Calculated properties

Compound, Space group, lab value, Theory, Remark, Enthalpy of formation [eV/atom]
K2SnMg2Te4, #12, -, r2SCAN, -, -1.0
V3Mo5, #123, -, PET-OMat-S (machine-learned potential), -, -0.1
C16 Zr2Ni, I4/mcm, formation enthalpy -93.5 kJ/mol (by direct synthesis calorimetry), LAK, doubtful: it includes the strain energy of another functional's geometry, -0.2
Mo2IrRh, #65, -, LDA, -, -0.3